| Formula | Symmetry | Case | experiment | Functional | Magnetic moment [μB per atom] |
|---|---|---|---|---|---|
| 1T-FeCl₂ | #164 | -1% biaxial strain in the (0001) plane | unstrained FeCl2 (R-3m): saturation moment per atom = 1.467 μB (single crystal, in a saturating field, 4.2 K, saturation magnetisation above the metamagnetic transition) | rev-vdW-DF2 | 1.3 |